At the GGA-PBEsol level, Ag2MgSiS4 (P-42m) (remark: doubtful) shows a phonon thermal conductivity along the c-axis at 300 K of 0.985 W/m-K.

According to GGA-PBEsol, Al3P2Sb (P-4m2) (remark: doubtful) has a phonon thermal conductivity along the c-axis at 300 K of 9.436 W/m-K.

According to GGA-PBEsol, NiPt3Ti4Ge4 (R3m) (remark: doubtful) has a phonon thermal conductivity along the c-axis at 300 K of 10.89 W/m-K.

At the r2SCAN meta-GGA level, CdBeSSe (R3m) (remark: doubtful: two programs disagree under PBEsol) shows a phonon thermal conductivity along the c-axis at 300 K of 4.760 W/m-K.

According to GGA-PBEsol, Cd5HgS4Se2 (P3m1) (remark: doubtful) has a phonon thermal conductivity along the c-axis at 300 K of 2.383 W/m-K.

At the r2SCAN meta-GGA level, delafossite copper gallium oxide (R-3m) (remark: doubtful) shows a phonon thermal conductivity along the c-axis at 300 K of 48.28 W/m-K.

According to GGA-PBEsol, GaIn4Sb5 (R3m) (remark: doubtful: two programs disagree under PBEsol) has a phonon thermal conductivity along the c-axis at 300 K of 8.568 W/m-K.

At the r2SCAN+D3(BJ) level, MgGa2SnO6 (P-3m1) (remark: doubtful: two programs disagree under rVV10) shows a phonon thermal conductivity along the c-axis at 300 K of 3.483 W/m-K.

At the r2SCAN meta-GGA level, Al2BAs3 (P3m1) (at 4.5 GPa) (remark: doubtful: two programs disagree under PBEsol) shows a phonon thermal conductivity along the c-axis at 300 K of 38.31 W/m-K.

At the GGA-PBEsol level, Al7P4As2Sb (R3m) (remark: doubtful) shows a phonon thermal conductivity along the c-axis at 300 K of 11.82 W/m-K.

At the r2SCAN meta-GGA level, Hg3MgS4 (P-4m2) (remark: doubtful) shows a phonon thermal conductivity along the c-axis at 300 K of 0.605 W/m-K.

At the rev-vdW-DF2 level, 2H-tin disulfide (P-3m1) (at 1.5 GPa) (remark: doubtful: two programs disagree under rev-vdW-DF2) shows a phonon thermal conductivity along the c-axis at 300 K of 3.106 W/m-K. As measured, SnS2 (P-3m1) has a thermal conductivity of 3.45 W/(m K) (nanostructure, 16 nm, in the basal plane, 295 K, microfabricated thermoelectric measurement platform).